Task: estimate the PET-OMat-S (machine-learned potential) result for a CuInSSe(010) slab (Cc, #9) (8.1 Å film).
Answer: surface energy 0.34 J m-2

Q: What does vdW-DF-C09 give for a 2D slab of TiOBr (Pmmn, #59) (2 layers)?
A: The calculated E_gap is 0.00 eV.
As measured, bulk TiOBr (Pmmn) has a band gap of 2.0 eV (single crystal, transmittance edge).

Task: estimate the PBEsol result for K incorporated on the Ba sublattice in Ba2BiTaO6 (R-3, #148) (1 in 6).
Answer: length of lattice vector a 6.027 Å, c-axis length 14.61 Å, average distance from the dopant site to its 9 nearest neighbors 2.987 Å and ΔV/V (per-atom volumes) -1.494 %

Task: estimate the PBE+D3 result for CuAu-ordered In0.5Ga0.5P (P-4m2, #115).
Answer: B_0 69 GPa

Q: What does PBEsol give for InAlPAs (Cc, #9)?
A: The length of lattice vector a is 8.162 Å, the unit-cell parameter b is 8.161 Å and the c-axis length is 7.034 Å.

Task: estimate the PBE result for HfTa2Nb2C5 (Cm, #8).
Answer: DOS within ~0.4 eV of E_F 0.313 states/eV per atom

Q: What does PBE give for a neutral missing N atom (site 3 of 4) in alpha-Ge3N4 (28-atom cell) (remark: doubtful: the moment doesn't fit the electron count, so bands are partly filled on this k-mesh)?
A: The net magnetic moment of the simulation cell (spin only) is 0.551 μB and the largest local spin magnetic moment μ_spin is 0.069 μB.

Q: What does AM05 give for a neutral Ta vacancy in ZrTa3C4 (Pm-3m) (32-atom cell, from the pure elements) (remark: doubtful: it includes the strain energy of another functional's geometry)?
A: The E_form is 5.22 eV.

Task: estimate the rev-vdW-DF2 result for a 2D slab of ordered In0.5Ga0.5Se (P-3m1, #164) (1 layer) (remark: doubtful).
Answer: CBM depth below vacuum 4.75 eV

Q: What does PBEsol give for HfTaNbC3 (P3m1, #156)?
A: The DOS within ~0.4 eV of E_F is 0.285 states/eV per atom.

Q: What does PET-OMat-S (machine-learned potential) give for a neutral Ru-on-Cu antisite in BaCuRuAs2 (I-4m2) (25-atom cell, from the pure elements)?
A: The E_form is -0.98 eV.

Q: What does PBEsol give for Ga2Al2N3P (P3m1, #156)?
A: The DOS within ~0.4 eV of E_F is 0.075 states/eV per atom.